Simulation summary

trigonal ordered GaSe0.25S0.75 (P3m1), +1.6% biaxial strain in the (0001) plane by HSE06@PBE → calculated VBM–CBM gap 1.75 eV
NbMo3C2N2 (Pm), -1.6% biaxial strain in the (010) plane by optB88-vdW → near-Fermi-level density of states (DOS, window half-width ≈ 0.2 eV) 0.284 states/eV per atom
cobalt blue (CoAl2O4), +2.4% biaxial strain in the (001) plane by HSE → calculated VBM–CBM gap 5.01 eV; vs experiment: CoAl2O4 (Fd-3m): band gap 3.9 eV (powder, nanostructure, diffuse reflectance)
tetragonal Gd2CuO4 (gadolinium cuprate) (I4/mmm) by PET-OMat-S (machine-learned potential) → cell volume per atom 13.0 Å³/atom; vs experiment: volume 12.75 Å³/atom (diffraction)
tetragonal LiLaIn6 (P4/mmm), +1% uniaxial strain along [110] by GGA-PBEsol → wavenumber of the lowest-lying optical phonon at the Brillouin zone centre (negative if imaginary) 51.63 cm⁻¹
cubic Rb2SnI6 (rubidium hexaiodostannate) (Fm-3m), -1.2% biaxial strain in the (001) plane by PBE+D3(BJ) (remark: doubtful: the gap is so narrow that the bands may be crossed or inverted) → calculated VBM–CBM gap 0.05 eV
tetragonal ordered Mg0.8Zn0.2O (I4/m) by GGA-PBEsol (remark: doubtful) → harmonic mean of the directional hole effective masses 2.502 m_0
cubic La3InB (Pm-3m), on the lattice of La3InC by PET-OMat-S (machine-learned potential) → compression modulus 52 GPa
layered lithium niobite, +1% biaxial strain in the (11-20) plane, other dimensions held by GW (G0W0@PBE) → calculated lowest direct band-gap energy E_dir 2.352 eV
monoclinic ordered Mg0.6Zn0.4S0.6Se0.4 (Cm) by r²SCAN → mean distance d_avg of the 4 nearest atoms from the Mg site 2.489 angstrom
monoclinic PdCo2Ni (P2_1/m) by PET-OMat-S (machine-learned potential) → shear modulus (VRH average) 83.24 GPa, isotropic Young's modulus in the Voigt–Reuss–Hill (VRH) scheme 216.9 GPa, ν (Hill average) 0.303, isotropic aggregate VP 5.497 km s⁻¹, polycrystalline transverse sound velocity 2.924 km s⁻¹, elastic Debye temperature θD 424.1 K
rhombohedral CsBiF4 (R-3m), at 6 GPa by GGA-PBEsol → calculated VBM–CBM gap 4.57 eV